DFT results

When ThGeO4 (space group #141) is calculated with HSE06, the calculated min. direct gap is 6.01 eV, the crystal density is 7.14 g/cc and the energy relative to competing phases is -33 meV atom⁻¹. When ThGeO4 (I41/amd) is measured, the density is 7.08 g/cm³ (zircon (β), directly measured density).

We ran r2SCAN+rVV10 on NaTe (space group Cmcm) and found that its calculated min. direct gap is 1.82 eV.

When Li2BeH4 (space group #31) is calculated with HSE06, the calculated min. direct gap is 6.05 eV.

We ran PBEsol on Na2LiF3 (space group P-3m1) and found that its calculated min. direct gap is 6.70 eV.

We ran HSE06 on Cu2CdGeS4 (space group #7) and found that its calculated min. direct gap is 1.70 eV. Measurements on Cu2CdGeS4 (orthorhombic wurtzite-like, Pmn21) find a band gap of 2.05 eV (quoted from earlier experiment).

When CaGaCl3 (space group #148) is calculated with HSE06, the calculated min. direct gap is 4.59 eV.

We ran HSE06 on NiAsP (space group #9) and found that its calculated min. direct gap is 1.51 eV.

We ran r2SCANh on VO (space group #59) and found that its calculated min. direct gap is 3.24 eV and its crystal density is 5.66 g/cc. Experiment gives VO (rock-salt, Fm-3m) a density of 5.758 g/cm³ (287 K).